Calculated properties

Compound  Space group  Case  Method  Volume [Å³ per atom]  measured
HfO6Pb2Ta  P4/mmm, No. 123  biaxially strained by +0.5% in the (001) plane  PBEsol  13.6  -
CdHg4S5  R3m  -1.6% biaxial strain in the (0001) plane  PBEsol  24.8  -
As4CMoW4  P3m1, No. 156  -  PET-OMat-S (machine-learned potential)  15.1  -
cubic RbPbI3  Pm-3m  -  PBE  52.1  -
tungsten(VI) oxide  P4/nmm, No. 129  -  MACE-MPA-0 (machine-learned potential)  14.5  volume = 13.83 Å³/atom (diffraction)
palladium silicide  P-62m, No. 189  under an applied pressure of 7.5 GPa  r²SCAN  13.6  Pd2Si (P-62m) at ambient pressure: volume = 13.94 Å³/atom (diffraction)
tin(II) sulfide  P63mc, No. 186  -  LDA  24.6  SnS (Pnma): volume = 24.31 Å³/atom (diffraction)
As2B3GaN2  Imm2, No. 44  -  PBE+D3(BJ)  15.5  -